First-principles data

Crystal; Space group; Case; Method; Volume [Å³/atom]; measured
Nd2S2Te; P-3m1; -; SevenNet-0 (machine-learned potential); 29.1; volume 28.33 Å³/atom (diffraction)
VWC2; Pmm2; -1.5% biaxial strain in the (001) plane; optB88-vdW; 9.8; -
hexagonal Cs5LiSe3; P-62m; P = 2 GPa; GGA-PBE; 39.5; -
monoclinic Mg3Cd3S4Se2; Cm; -; GGA-PBEsol; 19.6; -